First-principles data

When Ge2ScGaTe5 (space group P3m1) is calculated with LDA, the density of states within about 0.2 eV of the Fermi energy is 0.409 states/eV per atom.
When Au3CuSn4 (space group C2/m) ((001) biaxial strain, ε = -1%) is calculated with r²SCAN, the longest Au–X distance (X = first-shell neighbor) is 2.932 Å and the lattice strain Δd/d0 of the (001) planes is 1.209 %.
When HAlO2 (space group Pmn21) is calculated with MACE-MPA-0+D3(BJ) (machine-learned potential), the bulk modulus is 148 GPa. As measured, it has a bulk modulus of 152 GPa (powder, static compression).
When SrHfCu2Sb4 (space group P4mm) is calculated with PW91, the ΔHf is -0.36 eV/atom.
We ran r²SCAN on LiMoC2 (space group R-3m) and found that its theoretical density is 4.991 g/cm3, its mean nearest-neighbour distance is 2.151 Å, its lattice parameter a is 3.090 Å, its unit-cell edge length c is 15.32 Å and its mean distance between the carbon site and the 6 closest atoms is 2.198 Å.
When Cu2ClBr (space group R-3m) is calculated with GGA-PBEsol, the bulk modulus is 67 GPa.
When Ga4PAsSb2 (space group Cm) ((001) biaxial strain, ε = +1.6%) is calculated with GW (G0W0@PBE) (remark: doubtful: the step to a band edge, which was taken from another method's bands, may not hold here), the calculated Eg^dir is 0.813 eV.
We ran PBE0@PBE on HfSi5Ge6 (space group Cm) and found that its calculated VBM–CBM gap is 1.26 eV.
We ran GW (G0W0@PBE) on orthorhombic barium metatitanate ((010) biaxial strain, ε = -1.5%) and found that its calculated Eg^dir is 4.431 eV. In experiments on unstrained BaTiO3 (tetragonal, P4mm), the smallest direct gap is 3.13 eV (single crystal, 298 K, from k^2 extrapolation, optical absorption edge).
When In4P3As (space group Amm2) is calculated with r2SCAN+D4, the calculated Eg^dir is 0.558 eV.
We ran PET-OMat-S (machine-learned potential) on zinc-blende silver monoiodide and found that its average volume per atom is 36.4 Å³/atom. As measured, AgI (F-43m) has a volume of 34.31 Å³/atom (diffraction).
We ran LAK on VZr2NbSi4 (space group Pmm2) and found that its density of states within about 0.2 eV of the Fermi energy is 0.531 states/eV per atom.
When ZrTi3O8 (space group P-4m2) ((110) biaxial strain, ε = -1.2%) is calculated with GFN1-xTB (tight binding) (remark: doubtful), the orientationally averaged effective hole mass (harmonic average) is 3.680 mₑ.
When TiVO4 (space group Cmmm) ((100) biaxial strain, ε = -1.6%) is calculated with GGA-PBEsol, the density of states within about 0.2 eV of the Fermi energy is 0.439 states/eV per atom, the near-EF spin polarization is 94.25 %, the highest spin moment of any atom is 0.717 μ_B, the strain energy per atom is 10.28 meV atom⁻¹ and the mean in-plane stress (negative in compression) is -10.49 GPa.
We ran MACE-MPA-0 (machine-learned potential) on Sn6Ge3Si (space group R3m) and found that its GH is 15.73 GPa, its Hill-averaged Young's modulus is 42.54 GPa, its C11 is 68.29 GPa, its C12 is 36.41 GPa, its C13 is 34.78 GPa and its C33 is 84.67 GPa.
We ran MACE-MPA-0 (machine-learned potential) on Nb2AsP (space group Imm2) (under uniaxial strain of +1% in the [100] direction, other dimensions fixed) (remark: without LO-TO splitting) and found that its ω_max(Γ) is 281 cm⁻¹.
We ran GGA-PBE on Fe3Co5 (space group Pmm2) (-0.75% strain applied along the [001] axis) and found that its average volume per atom is 11.3 Å³/atom.
We ran r²SCAN on MnZn (space group Pm-3m) (remark: doubtful) and found that its average volume per atom is 14.3 Å³/atom. Experimentally, it has a volume of 14.47 Å³/atom (diffraction).
We ran LDA on MgCdGe2O4 (space group P4mm) and found that its orientationally averaged effective hole mass (harmonic average) is 1.273 mₑ.
We ran SevenNet-l3i5 (machine-learned potential) on SrBaRu2O6 (space group I-42m) (remark: without LO-TO splitting) and found that its ω_max(Γ) is 547 cm⁻¹.
We ran MACE-MPA-0 (machine-learned potential) on LaYAl2O6 (space group I-42m) ((001) biaxial strain, ε = -1.2%) and found that its average volume per atom is 10.6 Å³/atom.
We ran r²SCAN on GaLuO3 (space group R3) and found that its ΔHf is -2.80 eV/atom.
We ran GGA-PBEsol on Ta2TiSi6 (space group C222) (-3% strain applied along the [010] axis) and found that its density of states within about 0.2 eV of the Fermi energy is 0.227 states/eV per atom, its strain energy per atom is 15.96 meV atom⁻¹ and its uniaxial stress σ (positive in tension) is -12.34 GPa.
We ran GGA-PBEsol on an atomically thin sheet of W3S4Se2 (remark: doubtful) and found that its average electron effective mass is 0.33 mₑ.
When PtPdAu2 (space group P2/m) (under uniaxial strain of +1.5% in the [100] direction, other dimensions fixed) is calculated with GGA-PBEsol (remark: doubtful: the average over energy may be far from the value at the Fermi level itself, and can even change the other way), the density of states within about 0.4 eV of the Fermi energy is 0.662 states/eV per atom.
When Zn4Te3Se (space group Pm-3m) is calculated with SevenNet-0 (machine-learned potential), the ΔHf is -0.24 eV/atom.
We ran r²SCAN on MgMn6Sn6 (space group P6/mmm) (spins ferromagnetic) and found that its density of states within about 0.4 eV of the Fermi energy is 0.531 states/eV per atom, its near-EF spin polarization is -13.65 % and its highest spin moment of any atom is 2.960 μ_B. Measurements on MgMn6Sn6 (P6/mmm) find an ordered moment of 2.32 μB (powder, for Mn, 2 K, neutron diffraction).
When ReB2-type ruthenium diboride is calculated with r²SCAN, the theoretical density is 7.642 g/cm3, the mean nearest-neighbour distance is 1.962 Å, the lattice parameter a is 2.916 Å, the unit-cell edge length c is 7.240 Å and the mean distance between the ruthenium site and the 8 closest atoms is 2.204 Å. Experimentally, RuB2 (Pmmn) has a density of 7.567 g/cm³ (X-ray).
We ran LDA on TiSnS4 (space group I-4) (-3% strain applied along the [001] axis) (remark: doubtful) and found that its static dielectric constant ε0 is 13.3.
We ran PBE+D3(BJ) on CdSnO2 (space group P4/nmm) and found that its ΔHf is -1.04 eV/atom.
When Sc4Se3Te3 (space group C2) is calculated with GGA-PBEsol, the calculated VBM–CBM gap is 0.66 eV.
When Cu5Co3 (space group P-6m2) is calculated with GGA-PBE, the ΔHf is 0.41 eV/atom.